Computed values

DFT-LDA predicts that Cu substituting for Mn (9-fold site) in Ca2Mn2O2SSe (P1) (1 in 8) has a theoretical largest gap near EF of 1.423 eV and a theoretical gap between the highest occupied and lowest unoccupied levels of 0.038 eV.
HSE gives a neutral Zn vacancy (site 2 of 2) in Cd2HgZn2S5 (Cm) (30-atom cell) (remark: doubtful: the moment doesn't fit the electron count, so bands are partly filled on this k-mesh) a theoretical largest gap near EF of 1.952 eV, a theoretical gap between the highest occupied and lowest unoccupied levels of 0.000 eV, a total magnetization of the cell of 0.500 μB and a maximum site-projected spin moment of 0.152 μB.
r²SCAN gives Tl2BiAsTe4 (P2/m) a theoretical largest gap near EF of 0.290 eV and a theoretical gap between the highest occupied and lowest unoccupied levels of 0.290 eV.
evGW@r2SCAN predicts that Te substituting for Br in BeCu2Br4 (I-42m) (1 in 20) (remark: doubtful) has a theoretical largest gap near EF of 1.893 eV and a theoretical gap between the highest occupied and lowest unoccupied levels of 1.893 eV.
GW (G0W0@r2SCAN) predicts that ScInAl2N4 (P3m1) has a theoretical largest gap near EF of 2.228 eV and a theoretical gap between the highest occupied and lowest unoccupied levels of 2.228 eV.
GGA-PBEsol predicts that lithium niobite (LiNbO₂) has a theoretical largest gap near EF of 1.668 eV and a theoretical gap between the highest occupied and lowest unoccupied levels of 1.668 eV.
PBEsol0 predicts that Ga7As5Sb2 (P1) has a theoretical largest gap near EF of 1.364 eV and a theoretical gap between the highest occupied and lowest unoccupied levels of 1.364 eV.
HSE gives a neutral Br vacancy (5-fold site) in Na2HgBr4 (Cmmm) (28-atom cell) a theoretical largest gap near EF of 2.049 eV and a theoretical gap between the highest occupied and lowest unoccupied levels of 0.000 eV.
HSE gives Mo₂VReTe₈ (Imm2) a theoretical largest gap near EF of 0.900 eV and a theoretical gap between the highest occupied and lowest unoccupied levels of 0.900 eV.
HSEsol gives a neutral Al-on-In antisite in In2GaAl4P7 (Imm2) (28-atom cell) a theoretical largest gap near EF of 1.980 eV and a theoretical gap between the highest occupied and lowest unoccupied levels of 1.980 eV.
HSE gives the Ca(K) defect (next to 4 Ag, 4 As, 4 K and 3 Na) in K₃NaAg₂As₂ (Pm) (1 in 12) a theoretical largest gap near EF of 1.105 eV and a theoretical gap between the highest occupied and lowest unoccupied levels of 0.000 eV.
HISS gives Co substituting for Cu (site 1 of 2) in kesterite Cu2ZnSnSe4 (I-4) (1 in 8) (remark: doubtful: the moment doesn't fit the electron count, so bands are partly filled on this k-mesh) a theoretical largest gap near EF of 1.240 eV, a theoretical gap between the highest occupied and lowest unoccupied levels of 0.000 eV, a total magnetization of the cell of 2.75 μB and a maximum site-projected spin moment of 2.638 μB. Experiment gives undoped Cu2ZnSnSe4 (kesterite, I-4) a band gap of 1.0 eV (approximate value).
r2SCAN+rVV10 predicts that I substituting for Se (site 1 of 4) in GeSb4Se7 (P-3m1) (1 in 21) has a theoretical largest gap near EF of 0.221 eV and a theoretical gap between the highest occupied and lowest unoccupied levels of 0.000 eV.
MS1 predicts that the V(Ca)[0] defect in a sheet of Ca₂MnBr₆ (27-atom cell) has a theoretical largest gap near EF of 1.257 eV and a theoretical gap between the highest occupied and lowest unoccupied levels of 0.671 eV.
PBEsol+U gives the Sc(Sr) defect in cubic perovskite STO (1 in 8) a theoretical largest gap near EF of 2.432 eV and a theoretical gap between the highest occupied and lowest unoccupied levels of 0.000 eV. When undoped SrTiO3 (Pm-3m) is measured, the band gap is 3.2 eV (powder, photoelectrochemical photocurrent spectrum).
GW (G0W0@r2SCAN) predicts that the V(Se)[0] defect (site 2 of 2) in In₃TeSeS (P3m1) (36-atom cell) has a theoretical largest gap near EF of 0.977 eV and a theoretical gap between the highest occupied and lowest unoccupied levels of 0.977 eV.
GGA-PBEsol gives the Nb(Fe)[0] defect in LiNbFeSn (F4̄3m) (32-atom cell) a theoretical largest gap near EF of 0.301 eV and a theoretical gap between the highest occupied and lowest unoccupied levels of 0.000 eV.
DD-r2SCANH gives K₂TlInO₄ (P2/m) a theoretical largest gap near EF of 3.505 eV and a theoretical gap between the highest occupied and lowest unoccupied levels of 3.505 eV.
optB88-vdW predicts that an ultrathin sheet of Hf₂S₃Te has a theoretical largest gap near EF of 0.227 eV and a theoretical gap between the highest occupied and lowest unoccupied levels of 0.227 eV.
B3PW91 predicts that Zr₂Br₅Cl (Amm2) has a theoretical largest gap near EF of 1.462 eV and a theoretical gap between the highest occupied and lowest unoccupied levels of 1.313 eV.
HSE gives Sb substituting for Ge (site 5 of 5) in Sn5Ge5Si6 (P3m1) (1 in 15) a theoretical largest gap near EF of 0.320 eV, a theoretical gap between the highest occupied and lowest unoccupied levels of 0.000 eV and a maximum site-projected spin moment of 0.055 μB.
r²SCAN gives the Sb(Pb) defect in PbBrI (Pnma) (1 in 8) a theoretical largest gap near EF of 1.454 eV and a theoretical gap between the highest occupied and lowest unoccupied levels of 1.048 eV.
r2SCANh gives La2ZnPtO6 (C2/m) a theoretical largest gap near EF of 3.015 eV and a theoretical gap between the highest occupied and lowest unoccupied levels of 3.015 eV.
MN15 predicts that the V(Fe)[0] defect (site 2 of 2) in KFeSSe (P2) (48-atom cell) (remark: doubtful) has a theoretical largest gap near EF of 2.007 eV and a theoretical gap between the highest occupied and lowest unoccupied levels of 2.007 eV.
GGA-PBEsol predicts that the O(F) defect (4-fold site) in Rb₂KMnF₆ (I4/m) (1 in 18) (remark: doubtful) has a theoretical largest gap near EF of 0.902 eV.
GGA-PBEsol predicts that the Zn(Ag) defect (site 1 of 2) in BeAg₂SiTe₄ (I4̄) (1 in 16) has a theoretical largest gap near EF of 0.799 eV and a theoretical gap between the highest occupied and lowest unoccupied levels of 0.000 eV.
DD-RSH-CAM gives the Fe(Li) defect in ilmenite-type LN (1 in 8) (remark: doubtful: the run may have ended in a false, metastable or unconverged electronic or spin state) a theoretical largest gap near EF of 3.281 eV and a theoretical gap between the highest occupied and lowest unoccupied levels of 0.000 eV. Experiment gives undoped LiNbO3 (trigonal, R3c) a band gap of 4.0 eV.
HSE gives the Fe(Zn) defect in Ba₂ZnO₃ (C2/c) (1 in 4) a theoretical largest gap near EF of 2.505 eV, a theoretical gap between the highest occupied and lowest unoccupied levels of 2.505 eV, a total magnetization of the cell of 4 μB and a maximum site-projected spin moment of 3.386 μB.
r²SCAN predicts that Sn substituting for Nb (6-fold site) in Ba2Nb2O7 (Cmc21) (1 in 8) (remark: doubtful) has a theoretical largest gap near EF of 1.816 eV.
DD-RSH-CAM+SOC gives the Au(Cs)[0] defect in CsAuTe (Pmma) (24-atom cell) a theoretical largest gap near EF of 2.710 eV and a theoretical gap between the highest occupied and lowest unoccupied levels of 2.710 eV.
GW (G0W0@PBEsol) predicts that the Pd(Sn) defect in rutile stannic oxide (P4₂/mnm) (1 in 8) has a theoretical largest gap near EF of 2.559 eV and a theoretical gap between the highest occupied and lowest unoccupied levels of 2.559 eV. Experiment gives SnO2 (P42/mnm) a band gap of 3.6 eV (n-type).
GGA-PBEsol predicts that In₂AlAs₃ (Cm) has a theoretical largest gap near EF of 0.315 eV and a theoretical gap between the highest occupied and lowest unoccupied levels of 0.315 eV.